Simulation summary

ordered In$_{0.8}$Ga$_{0.2}$N (#160) by DFT-PBEsol → V/N 14.7 Å^3/atom
KGaSe$_2$ (#15) by DFT (LDA) (remark: doubtful: it relaxed to a cell whose proportions differ from the given one's by over 8%) → V/N 27.3 Å^3/atom
MgCuZnCdSe$_4$ (#82) by HISS → V/N 24.3 Å^3/atom
BaCaAg$_2$As$_2$ (#164), (11$\bar{2}$0)-plane biaxial strain: -2% by DFT-PBEsol → V/N 23.3 Å^3/atom
Pd3Pt3Ag2 (P2/m) by EAM (force field) → V/N 15.1 Å^3/atom
ordered Mg$_{0.25}$Zn$_{0.75}$O (#215), at p = 4 GPa by PET-MAD-S 1.6+D3(BJ) (machine-learned potential) → V/N 11.4 Å^3/atom
MgPdCuSi (#216) by DFT (r2SCAN) → V/N 13.8 Å^3/atom
CuCrSe$_2$ (#160), at p = 5 GPa by r²SCAN+rVV10 → V/N 17.9 Å^3/atom; vs lab value: CuCrSe2 (R3m) at ambient pressure: volume = 18.89 Å³/atom (diffraction)
Sc$_2$TiS$_4$ (#65) by WC → V/N 18.5 Å^3/atom
AgAlTeSe (Pm) by PET-MAD-S 1.6 (machine-learned potential) → V/N 27.9 Å^3/atom
pyrochlore Sc2Si2O7 (Fd-3m), at 4 GPa by DFT-PBEsol → V/N 8.9 Å^3/atom; vs lab value: Sc2Si2O7 (C2/m) at ambient pressure: volume = 11.47 Å³/atom (diffraction)
Ta3VGa4 (Cm) by hybrid DFT (HSE06) → V/N 15.8 Å^3/atom
Bi$_2$Te$_2$Se (#8) by rVV10 → V/N 34.2 Å^3/atom
SrHfO$_3$ (#148), (0001)-plane biaxial strain: +1% by PET-OMAD-S (machine-learned potential) → V/N 14.6 Å^3/atom
YZrZnCd (#139) by HSE12s → V/N 22.4 Å^3/atom
Pb$_3$S$_2$Se (#15) by r²SCAN+rVV10 → V/N 27.1 Å^3/atom
PbCrF$_6$ (#166) by WC → V/N 12.5 Å^3/atom
CoNiSn4 (R-3m) by r²SCAN+rVV10 → V/N 19.3 Å^3/atom
Sr$_2$PtO$_4$ (#65) by DFT (r2SCAN) → V/N 16.8 Å^3/atom
SnSi$_5$ (#10) by PET-OMAD-S (machine-learned potential) → V/N 22.0 Å^3/atom
SrCaO4 (P2/c) by BLYP+D3(BJ) → V/N 14.1 Å^3/atom
SrCaCl2Br2 (P-1) by DFT-PBEsol → V/N 29.5 Å^3/atom
Ta$_3$Mo$_5$ (#69) by HSEsol → V/N 15.9 Å^3/atom
CaSnSe$_2$ (#166) by DFT (LDA) → V/N 25.8 Å^3/atom
MgMoN$_2$ (#194), ε_[0001] = -1%, uniaxial by TM → V/N 9.6 Å^3/atom; vs lab value: unstrained MgMoN2 (P63/mmc): volume = 9.68 Å³/atom (298 K, diffraction)
chalcopyrite ZnSnN2 (I-42d) by DFT-PBEsol → V/N 13.4 Å^3/atom
cubic ReO$_3$ by WC → V/N 13.3 Å^3/atom; vs lab value: volume = 13.02 Å³/atom (diffraction)
Ba$_2$PdLi (#160) by DFT-PBEsol → V/N 35.9 Å^3/atom
F3 K2 Rb1 (Immm) by hybrid DFT (HSE06) → V/N 21.7 Å^3/atom
β-cristobalite SiO2 (I-42d), +2% uniaxial strain along [110] by mBEEF → V/N 15.5 Å^3/atom; vs lab value: unstrained SiO2 (P3221): volume = 13.03 Å³/atom (diffraction)
Li3PSSe3 (Cm) by hybrid DFT (HSE06) → V/N 22.1 Å^3/atom
SrAg$_5$In (#119) by SevenNet-l3i5 (machine-learned potential) → V/N 21.7 Å^3/atom